| Compound | Space group | experimental value | Theory | Atomic volume [Å^3/atom] |
|---|---|---|---|---|
| cubic inverse perovskite Sr3SiO | - | Sr3SiO (Pnma): volume 25.54 Å³/atom (diffraction) | r2SCAN+rVV10 | 25.2 |
| Sr2Ag3Ga2 | Cmcm, #63 | - | r2SCAN | 24.1 |
| BaAcBS4 | P2_1/m, #11 | - | r2SCAN | 24.3 |
| Ca2Pt7Al12 | P-6, #174 | - | r2SCAN | 16.9 |